[DFT (PBEsol)] Y2ScInN4 (yttrium scandium indium nitride) in C2/m: shortest In nearest-neighbour distance = 2.359 Å, largest In–ligand distance in the first coordination shell = 2.399 Å
[PET-MAD-S 1.6 (machine-learned potential)] Pb3SiS8 in R-3m, under biaxial strain of +1.6% in the (0001) plane: energy relative to the unstrained structure = 2.419 meV per atom, average in-plane stress (tensile positive) = 0.977 GPa
[DFT (PBE)] TbNi4Si (terbium nickel silicide) in Cmmm, ε_biax = +1% in the (001) plane, all other strains zero: avg. NN distance rNN = 2.465 Å, shortest Si nearest-neighbour distance = 2.368 Å, largest Si–ligand distance in the first coordination shell = 2.430 Å
[DFT (PBEsol)] Ba2YNbO6 in Fm-3m, +0.75% biaxial strain in the (110) plane: energy relative to the unstrained structure = 1.456 meV per atom, average in-plane stress (tensile positive) = 2.071 GPa
[DFT (PBEsol)] wurtzite AlN in P63mc, +2.25% shear strain between [0001] and [1-100]: lowest ω_opt(Γ) (< 0 if imaginary) = 235.3 cm^-1, direction-averaged optical dielectric constant = 4.567, polarization-averaged long-wavelength refractive index = 2.137; vs expt.: unstrained AlN (P63mc): electronic permittivity 4.6; unstrained AlN (wurtzite, P63mc): refractive index 2.15 (300 K, infrared)
[SevenNet-0 (machine-learned potential)] Ag-Cu-Ni-Sn compound Ag3CuNi2Sn2 in P-4m2 (remark: without LO-TO splitting): highest phonon wavenumber at q = 0 (without LO–TO splitting) = 173 cm^-1
[DFT (PBEsol)] VSe (vanadium selenide) in Cmcm, under an applied pressure of 2 GPa: volume per atom = 16.4 A^3/atom; vs expt.: VSe (P63/mmc) at ambient pressure: volume 16.59 Å³/atom (diffraction)
[DFT (PBEsol)] Mg2TiSnO6 (magnesium titanium tin oxide) in R3: effective mass of electrons = 0.79 m_0
[PET-OMat-S (machine-learned potential)] Au-Cu-Sn compound Au2CuSn3 in Cm, ε_biax = -3% in the (010) plane, all other strains zero: energy relative to the unstrained structure = 23.66 meV per atom, average in-plane stress (tensile positive) = -6.022 GPa
[DFT-LDA] zinc-blende AlAs in F-43m (remark: doubtful: it includes the strain energy of another functional's geometry): total energy with respect to the Pa-3 structure = -125.1 meV per atom
[PET-OMat-S (machine-learned potential)] Hf2CTe2 in I4/mmm (remark: doubtful: it includes the strain energy of another functional's geometry): formation enthalpy = -0.56 eV per atom
[DFT (PBEsol)] Hf2Zr2C3N in R-3m, under biaxial strain of -2.4% in the (0001) plane: unit-cell parameter a = 3.186 Å, c-axis length = 32.33 Å, mass density = 10.33 g/cm³, avg. NN distance rNN = 2.267 Å, shortest C nearest-neighbour distance = 2.257 Å, largest C–ligand distance in the first coordination shell = 2.296 Å